First-principles data

r2SCAN+rVV10 predicts that ZnTh2BaP4 (space group Cmcm, orthorhombic) has a mean Bader basin volume (Ba) of 27.5 Å³, a mean Bader basin volume (Th) of 22.0 Å³, a mean Bader basin volume (Zn) of 14.1 Å³ and a mean Bader basin volume (P) of 30.5 Å³.

r2SCAN gives InAuZrHf (space group P4mm, tetragonal) a quadrupole coupling size (Zr) of 13.5 MHz, a highest NQR line (Zr) of 4.05 MHz, a field gradient Vzz (In) of -14.0 ×10²¹ V/m², a field gradient's asymmetry (In) of 0.00, a quadrupole coupling size (In) of 262 MHz and a highest NQR line (In) of 43.7 MHz.

r2SCAN shifted to the HSE06 gap gives FrAgF3 (space group I4/mcm) a refractive index at long wavelengths of 2.16, an electronic permittivity of 4.65, a refractive index at 589 nm of 2.68, a birefringence at long wavelengths of 0.661, a birefringence at 589 nm of 1.380 and an onset of direct absorption at 1 per μm of 2.25 eV.

r2SCAN+U predicts that PtMn2Ba4O10 (space group Cmce, orthorhombic) has a volume of 14.4 Å³/atom.

r2SCAN+rVV10 gives In2BiTe (space group R-3m) a unscreened plasma energy of free electrons of 6.00 eV, a lowest plasmon of 13.63 eV, a plasmonic quality −ε1/ε2 at 633 nm of 0.03, a sunlight absorbed by an opaque piece of 36 %, a daylight through a 10 nm film of 14 % and a width of hyperbolic range of 0.00 eV.

r2SCAN+U gives Co2Na7O6 (space group Cc, monoclinic) a net moment of 0.07 μB/atom.

r2SCAN predicts that Cr2Zr2Si2C (space group C2/m, monoclinic) has a field gradient Vzz (Zr) of 1.25 ×10²¹ V/m², a field gradient's asymmetry (Zr) of 0.94, a quadrupole coupling size (Zr) of 5.30 MHz, a highest NQR line (Zr) of 1.42 MHz, a field gradient Vzz (Cr) of 3.64 ×10²¹ V/m² and a field gradient's asymmetry (Cr) of 0.91.

r2SCAN gives Ni15MnGe4 (space group P4/mmm, tetragonal) a mean Bader basin volume (Mn) of 10.0 Å³, a mean Bader basin volume (Ni) of 10.8 Å³ and a mean Bader basin volume (Ge) of 12.4 Å³.

r2SCAN gives Rh4Pt3Zn (space group C2/m) a states at the Fermi level per eV per atom of its element (Rh 4d) of 1.61, a states at the Fermi level per eV per atom of its element (Pt 5d) of 1.07 and a states at the Fermi level per eV per atom of its element (Zn 3d) of 0.023.

r2SCAN predicts that TaNb2In (space group P4/mmm) has a volume of 18.6 Å³/atom.

r2SCAN gives ruthenium-99 Mössbauer spectra of SnAl4Ru5 (space group P4/mmm, tetragonal) a mean isomer shift against Ru metal of -0.47 mm/s.

r2SCAN gives Zn5Sr2Si3 (space group P4mm, tetragonal) a volume of 19.1 Å³/atom.

r2SCAN predicts that V3Cr5 (space group P4/mmm) has a log moment slope with log volume of 3.49 and a hydrostatic bulk modulus of 116 GPa.

r2SCAN predicts that TiZn2O4 (space group Fd-3m, cubic) has a shear modulus of 63.9 GPa, a Young's modulus of 172 GPa, a Poisson ratio of 0.35, a density of 5.37 g/cm³, a hydrostatic bulk modulus of 185 GPa and a universal anisotropy index of 0.43. In the lab, it shows a density of 5.12 g/cm³ (spinel). In the lab, TiZn2O4 (alloy, Fd-3m) shows a bulk modulus of 162 GPa (synchrotron XRD in a diamond-anvil cell).

r2SCAN+rVV10 gives AuRbH (space group Cmmm, orthorhombic) a distance to the next valence band of 1.66 eV.

r2SCAN predicts that HfNb2Cr8Al (space group R3m) has a shear modulus of 82.7 GPa, a Young's modulus of 221 GPa, a Poisson ratio of 0.33, a density of 8.17 g/cm³, a hydrostatic bulk modulus of 220 GPa and a universal anisotropy index of 0.10.